First-principles data

Calculations on Zn2SSe [#156] with DFT-PBEsol yield a computed E_g^dir of 1.397 eV. Calculations on Fe4Co3Pd [#229] with DFT-PBEsol yield a density ρ of 9.013 g/cm^3, a mean nearest-neighbour (NN) spacing of 2.475 Å, a cell parameter a of 5.715 Å and an average nearest-neighbor distance at the 8-coordinate Pd site of 2.475 Å. Calculations on Au2Pb [Fd-3m] (+3.6% biaxial strain in the (110) plane, other dimensions held) with DFT-r2SCAN (remark: without LO-TO splitting) yield a highest optical phonon frequency at Γ of 144 cm^-1. Calculations on cubic BaZrO3 [#221] (started as R3m) with DFT-PBE yield an energy per atom referenced to the Pm-3m structure of 0.13 meV per atom, a ν (Hill average) of 0.245, a longitudinal sound speed in the polycrystalline material of 6.708 km s⁻¹, a polycrystalline transverse sound velocity of 3.899 km s⁻¹ and a Θ_D (elastic) of 519.2 K. When it is measured, the Poisson's ratio is 0.31 and the Debye temperature is 544 K (from elastic constants, ultrasonic pulse echo). With GFN1-xTB (tight binding), we obtain for 4H-Cu (+0.5% uniaxial strain along [11-20]) an E(ε) − E(0) of 0.072 meV per atom and a uniaxial stress (+ tensile, − compressive) of 0.303 GPa. Calculations on Zr3Sn [#225] (on the lattice of Ti3Sn) with DFT-PBEsol (remark: without LO-TO splitting) yield a highest optical phonon frequency at Γ of 247 cm^-1. Calculations on CdTeMoO6 [#113] (-3% biaxial strain in the (001) plane) with rev-vdW-DF2 (remark: doubtful) yield a hole effective mass (harmonic mean over directions) of 1.823 m_0. With DFT-PBE, we obtain for FePtPdNi [#25] (+2.4% biaxial strain in the (001) plane) a cell parameter a of 3.847 Å, a cell parameter along the b axis of 3.902 Å, a cell parameter along the c axis of 11.10 Å, a density ρ of 12.44 g/cm^3, a mean nearest-neighbour (NN) spacing of 2.636 Å and a shortest Ni–X distance (X in the first shell) of 2.565 Å. Calculations on AsB3O6 [#5] (+2% uniaxial strain along [001]) with HSE06@PBE yield a computed VBM–CBM gap of 6.0 eV. With PBE+D3(BJ), we obtain for Ga2Al4As3Sb3 [#8] (-0.75% biaxial strain in the (100) plane) an average electron effective mass of 0.08 m_0. With DFT-r2SCAN, we obtain for LaSbSc2O6 [#155] (at 16 GPa) a hole effective mass (harmonic mean over directions) of 1.018 m_0. Calculations on Nb3TaO8 [#21] (+1% biaxial strain in the (100) plane) with DFT-PBEsol yield a cell volume per atom of 12 A^3/atom. Calculations on Mg3CdS4 [P-43m] (-4.5% biaxial strain in the (111) plane) with DFT-PBEsol yield a wavenumber of the lowest-lying optical phonon at the Brillouin zone centre (negative if imaginary) of 65.95 cm^-1, a direction-averaged optical dielectric constant of 4.640, a directionally averaged long-wavelength refractive index of 2.154 and a birefringence n_∥ − n_⊥ relative to the optic axis of 0.037. With GW (G₀W₀@PBE), we obtain for InGaAlP3 [#8] (-4.5% uniaxial strain along [010], other dimensions held) a computed VBM–CBM gap of 1.7 eV. Calculations on Ta2NbP3 [#189] (at 4 GPa) with DFT-PBEsol yield a density of states at the Fermi level of 0.379 states/eV per atom. With MACE-MPA-0 (machine-learned potential), we obtain for Hf3Sb2S3 [#189] a wavenumber of the lowest-lying optical phonon at the Brillouin zone centre (negative if imaginary) of 76.73 cm^-1. Calculations on Cd2PCl [#160] with PET-OMat-S (machine-learned potential) (remark: without LO-TO splitting) yield a highest optical phonon frequency at Γ of 290 cm^-1. With LDA+U, we obtain for LiFePO4 [R-3] (+4.5% biaxial strain in the (0001) plane, other dimensions held) (remark: not the ground state) a net magnetization of 0.0 μB per atom. When unstrained LiFePO4 (orthorhombic olivine, Pnma) is measured, the saturation moment per atom is 0.6286 μB (single crystal, in a saturating field, 5 K, pulsed-field magnetization). Calculations on NiAs-type SnCu [#194] with DFT (LDA) (remark: without LO-TO splitting) yield a highest optical phonon frequency at Γ of 251 cm^-1. Calculations on a 2D sheet of Bi2Ga2SeTe2S3 with r2SCAN+rVV10 yield a computed E_g^dir of 0.535 eV. Calculations on cubic K2TeBr6 with HSE06@PBE yield a computed E_g^dir of 2.885 eV. Calculations on Li4RuIrO6 [C2] with DFT-PBE yield an enthalpy of formation of -1.5 eV atom⁻¹. Calculations on HfZr3O8 [#115] (+1.8% shear strain between [110] and [001]) with mBJ yield a computed VBM–CBM gap of 5.2 eV. With DFT-r2SCAN, we obtain for a sheet of AlIn4GaTe3Se3 (+0.75% biaxial strain in its plane) (remark: doubtful) a CBM depth below vacuum of 3.9 eV. Calculations on WMoSeTe3 [#156] (-0.5% biaxial strain in the (0001) plane) with DFT (LDA) (remark: doubtful) yield a hole effective mass (harmonic mean over directions) of 1.518 m_0. Calculations on a 2D sheet of HfSnS4 with PBEsol+SOC yield a computed E_g^dir of 0.935 eV. With PBE+D3, we obtain for bütschliite K2CaC2O6 a cell volume per atom of 14 A^3/atom. Experimentally, K2CaC2O6 (R-3m) has a volume of 13.76 Å³/atom (diffraction). With DFT-PBE, we obtain for rutile-type SiO2 (at 9 GPa) a relative volume change of -3.104 %. With DFT-PBEsol, we obtain for NaScZr2O6 [#25] an enthalpy of formation of -3.1 eV atom⁻¹. With DFT-PBE, we obtain for CdMnSe2 [#156] (remark: without LO-TO splitting) a highest optical phonon frequency at Γ of 201 cm^-1. With DFT-PBE, we obtain for ErZn5 [#191] (-0.5% uniaxial strain along [0001]) (remark: doubtful: the cells may be in different spin or electronic states, so their differences needn't come from the stated change) a cell parameter a of 5.345 Å, a density ρ of 7.871 g/cm^3, a mean nearest-neighbour (NN) spacing of 2.691 Å, a shortest Er–X distance (X in the first shell) of 3.086 Å, a largest Er–ligand distance in the first coordination shell of 3.403 Å and an average transverse strain of 0.010 %. In experiments on unstrained ErZn5 (P6/mmm), a = 5.388, c = 4.185 Å (diffraction). Calculations on Cd2SSe [P3m1] (+1% uniaxial strain along [11-20]) with PET-MAD-S 1.6 (machine-learned potential) yield an E(ε) − E(0) of 0.355 meV per atom and a uniaxial stress (+ tensile, − compressive) of 0.450 GPa.